Simulation summary

Formula & Space group & System & Theory & Remark & Calculated band gap E$_{g}$ [eV] & experimental value \\
\hline
InGa3O6 & R3 & - & mBJ & - & 3.87 & In0.5Ga1.5O3 (alloy, monoclinic beta-Ga2O3 type (dominant), C2/m): band gap = 4.55 eV (film) \\
AuScF4 & Cmmm & - & B3LYP & - & 2.87 & - \\
ordered InP$_{0.5}$As$_{0.5}$ & P3m1 & ordered P3m1 structure with 17% unlike-atom pairs & DFT (PBE) & doubtful: so small a gap may close between the k-points & 0.03 & - \\
NbWCN & Pmn21 & - & r2SCAN+SOC & - & 0.00 & - \\
V6GeAl & Pm-3 & - & DFT (PBE) & - & 0.00 & - \\
monoclinic indium monoselenide & - & - & DFT-LDA & - & 0.60 & InSe (hexagonal): band gap = 1.32 eV (30 K) \\
ordered Mg$_{0.5}$Zn$_{0.5}$O & P3m1 & - & PBE0 & - & 3.91 & Mg0.5Zn0.5O (alloy): band gap = 4.5 eV (film) \\
PZT 50/50 & Pmm2 & +1.5% biaxial strain parallel to (010) & DFT (PBEsol) & - & 2.33 & - \\